Simulation summary

As measured, SnSe2 (P-3m1) has a smallest direct gap of 1.62 eV (optical measurement).
Task: estimate the hybrid DFT (HSE06) result for 1T-SnSe2 in P-3m1.
Answer: computed minimum vertical band gap 1.383 eV

Task: estimate the DFT (PBE) result for hexagonal HfRuN₂ in #187.
Answer: cell volume per atom 11.0 Å³ per atom

Task: estimate the DFT (PBEsol) result for monoclinic CsCrF₃ in #12 (remark: doubtful).
Answer: orientationally averaged effective hole mass (harmonic average) 8.674 mₑ

Q: What does SevenNet-l3i5 (machine-learned potential) give for GaAl2BN4 in Cm?
A: The lowest zone-center optical phonon frequency (negative if imaginary) is -300.1 cm-1.

Task: estimate the DFT (PBEsol) result for LiInO2 in I41/amd.
Answer: lowest zone-center optical phonon frequency (negative if imaginary) 127.5 cm-1

Measurements on Ni3B (Pnma) find a formation enthalpy of -88.9 kJ/mol (orthorhombic, 298 K).
Q: What does SCAN give for orthorhombic Ni₃B in #62 (remark: doubtful: it includes the strain energy of another functional's geometry)?
A: The enthalpy of formation is -0.24 eV atom⁻¹.

Q: What does DFT (PBE) give for hexagonal NaGeN in #186?
A: The enthalpy of formation is -0.13 eV atom⁻¹.

Experimentally, unstrained CoGa (Pm-3m) has a volume of 11.92 Å³/atom (diffraction).
Task: estimate the DFT (PBEsol) result for B2 CoGa in Pm-3m (+0.8% uniaxial strain along [111]).
Answer: cell volume per atom 11.7 Å³ per atom

Task: estimate the DFT (PBE) result for rhombohedral BaCaF₂Cl₂ in #166 (P = 4 GPa).
Answer: electron effective mass m* 0.93 mₑ

Task: estimate the HSE06@PBE result for tetragonal W₃MoO₁₂ in #107 (P = 12 GPa).
Answer: computed energy band gap 2.04 eV

Q: What does PBE+D2 give for monoclinic Mo₄S₇Se in #8 (uniaxially strained by +1.5% along [010])?
A: The computed energy band gap is 0.74 eV.

In the lab, MnSe (P63mc) shows a volume of 24.70 Å³/atom (diffraction).
Task: estimate the DFT (LDA) result for NiAs-type MnSe in P63/mmc.
Answer: cell volume per atom 17.3 Å³ per atom